Crystal; Symmetry; Case; expt.; Method; Remark; Result
HfSn3S8; -; atomically thin sheet; -; PBE; -; valence band maximum below the vacuum level 6.76 eV
Ca3Si5Ge; R3, #146; -; -; PBE; -; V/N 22.0 A^3/atom
Ge2Si; C2/m, #12; point defect Mn(Si) (next to 4 Ge), 12.5% Mn; -; r²SCAN; -; "net spin magnetisation per cell 3.098 μB; highest spin magnetic moment among all atomic sites 3.665 μB"
rock-salt BaS; -; -; band gap = 3.81 eV (NaCl type, single crystal, 2 K, indirect, X conduction band to Gamma valence band); GLLB-SC; -; computed electronic band gap 4.43 eV
FeB-type TiSi; Pnma; (001) surface, 9.8 Å film; -; PBE; -; density of states within about 0.2 eV of the Fermi energy 0.822 states/eV per atom
eta-Hf3N2; R-3m, #166; neutral point defect N(i), 35-atom cell, N-rich; -; r²SCAN; doubtful; defect formation energy -3.26 eV
sphalerite-type CdTe; -; point defect Sb(Cd), 1 in 16; -; r2SCAN+D3(BJ); -; highest spin magnetic moment among all atomic sites 0.252 μB
NbWMo2S8; P1; neutral H interstitial, 24-atom cell; -; PBE+D3(BJ); doubtful; density of states within about 0.4 eV of the Fermi energy 0.139 states/eV per atom
BeHgZnTe3; Cm, #8; (010) slab, 8.5 Å film; -; PW91; doubtful: it includes the strain energy of another functional's geometry; surface energy σ 0.19 J m⁻²
MgGeO3; R32; -; MgGeO3 (Pbca): optical gap = 5.68 eV (polycrystal, 295 K, diffuse reflectance); GW (G0W0@PBE); -; computed electronic band gap 5.26 eV
NbSeTe; Cm, #8; neutral point defect Te(Nb) (next to 2 Se and 4 Te), 27-atom cell; -; PBE+D3(BJ); -; density of states within about 0.4 eV of the Fermi energy 0.476 states/eV per atom
TiGeSi; C2/c, #15; (001) slab, 10.9 Å film; -; r²SCAN; -; electron work function 3.96 eV
TeO2; -; (001)-oriented slab, about 9 Å thick, with Se for the outermost Te; -; PW91; -; valence band maximum below the vacuum level 6.17 eV
fcc Cu; -; (001) slab, 5.3 Å film; bulk Cu (Fm-3m): band gap = 0 eV (a metal, no gap); PBEsol; -; computed electronic band gap 0.00 eV
Lu3TaO7; Cmcm, #63; -; -; PBE; -; "density ρ 9.783 g/cm³; average nearest-neighbour interatomic distance 2.071 Å; unit-cell edge length a 10.38 Å; unit-cell parameter b 7.248 Å; unit-cell edge length c 7.378 Å; average distance d_avg from Ta to the 6 nearest atoms 1.974 Å"
CaAl2Si2; P-3m1, #164; point defect Ge(Si), 1 in 12; -; PBEsol; -; "unit-cell edge length a 4.136 Å; unit-cell edge length c 7.004 Å; mean distance between the dopant and its 4 nearest neighbours 2.563 Å; relative change in volume per atom 0.242 %"